First-principles data

In the lab, In2S3 (I41/amd) shows a bulk modulus of 57 GPa (powder, 300 K, synchrotron X-ray diffraction in a diamond anvil cell). In the lab, In2S3 (β, I41/amd) shows a density of 4.63 g/cm³ (300 K). According to r2SCAN+rVV10, orthorhombic diindium trisulfide in Cmc2_1 has a G of 15.9 GPa, a Young's modulus E of 42.1 GPa, a Poisson's ratio of 0.33, a ρ_calc of 4.54 g/cm3, an incompressibility K of 34.8 GPa and a universal anisotropy index (5G_V/GR + KV/KR − 6) of 5.6.